MACE-MPA-0 (machine-learned potential) gives Fe3Pt12Al (space group P4/mmm) (+1.5% biaxial strain parallel to (001)) a volume of 15 Å³ per atom.
LDA gives Ca2RhZnO6 (space group C2/m) a net moment of 0.2 μB per atom.
HSE06 predicts that SnS2O8 (space group C2/m) has a calculated smallest direct gap of 4.872 eV.
MS-B86bl gives RhCu (space group Pm-3m) a net moment of 0.5 μB per atom.
PBEsol gives Fe3As2O8 (space group P-1) (-2% biaxial strain parallel to (001)) a density of states within about 0.4 eV of the Fermi level of 0.522 states/eV per atom, a spin polarisation near the Fermi level of -97.61 %, a largest spin moment on one atom of 3.413 μB, an energy relative to the unstrained cell of 5.154 meV/atom and a mean in-plane stress, positive in tension of -3.273 GPa.
rMS-RPBEl predicts that B2 yttrium(III) phosphide has a volume of 21 Å³ per atom. Measurements on YP (Fm-3m) find a volume of 22.57 Å³/atom (diffraction).
r²SCAN predicts that Ti6Al2O (space group Fm-3m) (fixed Ti6In2O cell) has a shear modulus (Hill average) of 56.98 GPa, a Young's modulus (Hill average) of 145.2 GPa, an elastic constant C11 of 143.2 GPa, an elastic constant C12 of 89.08 GPa, an elastic constant C44 of 93.31 GPa and a Poisson's ratio (Hill average) of 0.274.
GAM predicts that Li3Ge (space group Fm-3m) has a volume of 16 Å³ per atom.
MS-B86bl gives NaBaAs (space group P-62m) an energy of formation of -0.9 eV per atom.
HSE06 gives SrPbTe2 (space group P4/mmm) (fixed CaPbTe2 cell) a calculated smallest direct gap of 1.401 eV.
HSE06@PBE gives BaCdAsF (space group P4/nmm) (fixed BaCdSbF cell) a calculated band gap of 1.4 eV.
rVV10 gives CdSn3O4 (space group I4mm) (at a pressure of 6 GPa) a volume of 16 Å³ per atom.
r²SCAN predicts that In4Al3As4P3 (space group R3m) (at a pressure of 3 GPa) has a change in volume of -3.873 %.
PBEsol predicts that Cu4P3Se4 (space group P-1) has an energy of formation of -0.1 eV per atom.
HSE06 predicts that magnesium aluminium oxide spinel (space group Fd-3m) (-1.5% (110) biaxial strain, out-of-plane dimension fixed) has a calculated band gap of 7.5 eV.
PET-OMat-S (machine-learned potential) gives SrNiGa3 (space group I4mm) (remark: without LO-TO splitting) a top optical phonon of 214 cm⁻¹.